Simulation summary

monoclinic BaTeO$_3$ (barium tellurite) (space group P2$_1$/m), (001) face, slab thickness = 6.8 Å; GGA-PBEsol; calculated min. direct gap: 3.823 eV; vs measured: bulk BaTeO3 (P21/m): smallest direct gap 3.8 eV (powder, diffuse reflectance)
monoclinic MgV$_2$O$_6$ (magnesium metavanadate) (space group C2/m), (010) face, slab thickness = 5.2 Å; HSEsol; calculated min. direct gap: 4.118 eV
monoclinic PtSnSe$_4$ (space group P2/m), 2D form, 2L; PBE+D3(BJ); calculated min. direct gap: 0.928 eV
trigonal SnPb$_2$SeTe$_2$ (10$\bar{1}$0) surface (space group P$\bar{3}$m1), slab thickness = 11.8 Å; HSE; calculated min. direct gap: 0.879 eV
chalcopyrite cadmium germanium arsenide; r²SCAN (remark: doubtful: the gap is so narrow that the bands may be crossed or inverted); calculated min. direct gap: 0.105 eV; vs measured: band gap 0.57 eV
tetradymite-type Sb$_2$SeTe$_2$, 2D form, 3L; HSE03; calculated min. direct gap: 0.388 eV; vs measured: bulk Sb2SeTe2 (R-3m): band gap 0.34 eV (296 K, optical transmission)
orthorhombic Zn$_2$MgO$_3$ (space group Imm2); GGA-PBE; calculated min. direct gap: 1.408 eV; vs measured: Zn2MgO3 (alloy, P63mc): band gap 3.99 eV (film, optical transmission)
Al3PAsSb (space group Cm), (010) surface, 4.1 Å film; GGA-PBEsol; calculated min. direct gap: 1.859 eV
Ge2SbAlS5 (space group #156); rev-vdW-DF2; calculated min. direct gap: 0.721 eV
rhombohedral ordered In$_{0.2}$Ga$_{0.6}$Al$_{0.2}$P (11$\bar{2}$0) surface (space group R3m), slab thickness = 7.8 Å; HSE; calculated min. direct gap: 2.382 eV
Ge2CO2 (space group I-4m2), sheet, 1 layer; LDA; calculated min. direct gap: 1.559 eV
β-silicon nitride (0001) surface, slab thickness = 5.9 Å; HSE; calculated min. direct gap: 3.508 eV; vs measured: bulk Si3N4 (cubic spinel, Fd-3m): band gap 4.8 eV (powder, soft X-ray absorption and emission spectroscopy)
rhombohedral Sb$_2$Se$_2$Te (space group R3m), 2D form, 3L; HSE06@PBE; calculated min. direct gap: 0.313 eV
orthorhombic ordered Sn$_{0.5}$Ge$_{0.5}$N (space group Ima2); HSE; calculated min. direct gap: 2.214 eV
monoclinic WSeTe (space group Pm), 2D form, 1-layer; PBE+D3(BJ); calculated min. direct gap: 1.293 eV
LaSO (space group Cmce), (110) surface, 8.1 Å film; PBE0@PBE; calculated min. direct gap: 3.875 eV
rhombohedral SnZnCTe (11$\bar{2}$0) surface (space group R3m), slab thickness = 3.8 Å; LDA; calculated min. direct gap: 0.805 eV
SiSn (space group P-6m2), (0001) surface, 13.9 Å film, hydrogen-capped; SCAN; calculated min. direct gap: 0.510 eV
tetragonal perovskite strontium hafnate (100) surface, slab thickness = 5.8 Å; GGA-PBE (remark: doubtful); calculated min. direct gap: 3.578 eV; vs measured: SrHfO3 (Pnma): band gap 6.1 eV (film, spectroscopic ellipsometry)
ferroelectric orthorhombic hafnium oxide; GGA-PBEsol; calculated min. direct gap: 4.635 eV; vs measured: HfO2 (monoclinic, P21/c): smallest direct gap 5.61 eV (powder, 300 K, diffuse reflectance)
zinc-blende BP (space group F-43m), (110) surface, 9.6 Å film; LDA; calculated min. direct gap: 1.437 eV; vs measured: BP (F-43m): smallest direct gap 4.25 eV (film, photo- and electroreflectance)
monoclinic GeSi$_2$N$_4$ (space group P2$_1$/m); PBE0@PBE; calculated min. direct gap: 6.126 eV
monoclinic sodium hydroxide (010) surface (space group P2$_1$/m), slab thickness = 5.1 Å; HSE06@PBE; calculated min. direct gap: 4.098 eV
InGa3As3Sb (space group Cm), (010) surface, 6.2 Å film; GGA-PBEsol; calculated min. direct gap: 0.473 eV